First-principles data

According to HSE06, ZnAlNO (Pmc21) has a calculated minimum direct energy gap of 3.874 eV.

According to r2SCAN+D3(BJ), AgScSe2 (R-3m, rhombohedral) has a V/N of 21.5 Å³/atom.

At the SevenNet-0 (machine-learned potential) level, Zr4RuCu (P4/mmm, tetragonal) shows an incompressibility of 108 GPa.

According to LDA, NbPt3 (Pm-3m, cubic) (+1% biaxial (001) strain at constant perpendicular cell length) has a DOS near E_F (about ±0.2 eV) of 1.409 states/eV per atom and an avg. Fermi velocity v_F of 2.291 10⁵ m/s.

According to HSE06, IrB (iridium monoboride) (P6_3/mmc, hexagonal) has a DOS near E_F (about ±0.2 eV) of 0.112 states/eV per atom.

According to r2SCAN, Ba2TaMnO6 (Fm-3m, cubic) (remark: not the ground state) has a magnetic moment per atom of 0.40 μB/atom.

At the PET-OMat-S (machine-learned potential) level, Pt5Ag3 (Cmmm, orthorhombic) (remark: without LO-TO splitting) shows a top zone-centre optical mode of 188 cm-1.

According to r2SCAN, CsCo2P2 (I4/mmm, tetragonal) (+0.8% axial strain in the [001] direction) has a V/N of 19.8 Å³/atom.

At the r2SCAN level, TiMoVCrC2 (P4mm) shows a frequency of the lowest Γ-point optical mode (negative values denote imaginary frequencies) of 163.9 cm-1.

According to PET-OMAD-S+D3(BJ) (machine-learned potential), AgAuCl4 (C2/c) (+1% biaxial strain in the (001) plane) has a V/N of 22.4 Å³/atom. When unstrained AgAuCl4 (C2/c) is measured, the volume is 24.88 Å³/atom (diffraction).

At the r2SCAN level, SnGe4C (I-4m2) shows a V/N of 20.6 Å³/atom.

At the HSE06 level, Pd3HgO6 (Cmmm, orthorhombic) (at the lattice parameters of Pd3ZnO6) shows a calculated minimum direct energy gap of 1.396 eV.

According to HSE06, Mg2Hg2S3Te (Cmmm) (remark: without LO-TO splitting) has a top zone-centre optical mode of 239 cm-1.

At the HSE06 level, B4AsN3 (P-43m, cubic) shows a BN–BAs mixing energy (F-43m endmembers as reference) of 719.6 meV per atom.

At the PET-OMat-S (machine-learned potential) level, Mo2Ru3 (I4/mmm) shows a frequency of the lowest Γ-point optical mode (negative values denote imaginary frequencies) of 92.34 cm-1.

At the PBEsol level, Ag3TeSe3Br (R3m, rhombohedral) shows an enthalpy of formation of -0.11 eV atom⁻¹.

At the PBEsol level, ZrZnCoAl (F-43m, cubic) shows an incompressibility of 149 GPa.

According to r2SCAN, Rh2In3 (P-3m1, trigonal) has a V/N of 19.2 Å³/atom.

According to HISS, MgHg3ZnTe5 (R3m, rhombohedral) (+1.2% axial strain in the [11-20] direction) has a calculated minimum direct energy gap of 0.817 eV, a strain energy per atom of 0.725 meV per atom and a uniaxial stress σ (positive in tension) of 0.586 GPa.

At the PET-OMat-S (machine-learned potential) level, Zn5Hg3S8 (P3m1) (on the lattice of Cd5Hg3S8) (remark: without LO-TO splitting) shows a top zone-centre optical mode of 267 cm-1.

At the r2SCAN level, TiGeO4 (I-4m2, tetragonal) ((001) biaxial strain, ε = +2.4%) shows a m_h* (harmonic average over directions) of 1.774 m_0.

At the r2SCAN0 level, CrN2 (chromium dinitride) (P6_3/mmc, hexagonal) shows a calculated energy gap of 1.36 eV.

According to PBEsol, Fe2CoSn (F-43m) has a Debye characteristic temperature from elastic data of 386.9 K.

According to PBEsol, TaW5 (Cmmm, orthorhombic) (-2.4% axial strain in the [001] direction) has a V/N of 15.8 Å³/atom.